| formula | symmetry | method | cell volume per atom [Å³ per atom] | measured |
|---|---|---|---|---|
| O2 Ti1 | P3_221 | rigid-ion Morse (force field) | 19.2 | O2 Ti1 (P42/mnm): volume = 10.41 Å³/atom (diffraction) |